Computed values

| compound | space group | functional | result | lab value |
|---|---|---|---|---|
| MgSiO3 | R3c, rhombohedral | GGA-PBE | C13 98.84 GPa; C33 359.8 GPa; C44 126.0 GPa; isotropic Poisson ratio (VRH) 0.235; longitudinal wave speed c_L in a polycrystal 10.14 km/s; polycrystalline shear wave velocity 5.968 km/s | MgSiO3 (Pnma): longitudinal speed of sound 11.03 km/s (isotropic average of Brillouin elastic constants); MgSiO3 (orthorhombic): Poisson's ratio 0.216 (single crystal, 298 K, Hill average from single-crystal elastic constants, Brillouin scattering); MgSiO3 (perovskite, Pnma): transverse speed of sound 6.7 km/s (isotropic aggregate value) |
| wurtzite GaN | P6_3mc, hexagonal | DFT-LDA | mean atomic volume 11.2 Å3/atom | volume 11.52 Å³/atom (diffraction) |